GFN1-xTB (tight binding) gives 3R-MoS2 (R3m) (+2.25% biaxial strain in the (0001) plane, other dimensions held) (remark: doubtful: it relaxed to a cell whose proportions differ from the given one's by over 8%) a calculated Eg of 0.8 eV.
PBEsol gives BaMg4 (I4/mmm) a calculated Eg of 0.0 eV.
TPSS gives SnWO5 (Pm) (applied [001]–[010] shear of +1.5%) (remark: doubtful: the cells may differ in a second way, such as a distortion that only some of them made, so their differences needn't come from the stated change) a calculated Eg of 0.7 eV.
HSE06 predicts that Al2AsSb (Pmn21) (under uniaxial strain of -1.5% in the [010] direction) has a calculated Eg of 1.5 eV.
PBE predicts that TaMnB2 (Amm2) (cell parameters taken from VMnB2) has a calculated Eg of 0.0 eV.
HSE06@PBE gives CdIn2Se4 (P-42m) (+0.5% biaxial strain in the (001) plane) a calculated Eg of 1.7 eV. When unstrained CdIn2Se4 (P-42m) is measured, the band gap is 1.55 eV (photocurrent spectral response in a photoelectrochemical cell).
optB88-vdW predicts that a sheet of BiSb3S6 has a calculated Eg of 0.9 eV.
HSE06+D3(BJ) gives TiZr3O8 (Pmm2) a calculated Eg of 4.2 eV.
SCAN gives Pb3C2Ge (P3m1) a calculated Eg of 0.0 eV.
GLLB-SC gives HfZrCl8 (P2) (biaxial ε∥ = +0.75%, (001) plane) a calculated Eg of 6.0 eV.
B3LYP gives Ge2ZrSnO6 (R3m) (biaxial ε∥ = -1%, (10-10) plane) a calculated Eg of 4.0 eV.
PBE predicts that TiTa2NbN4 (P2/m) (pressurized to 1.5 GPa) has a calculated Eg of 0.0 eV.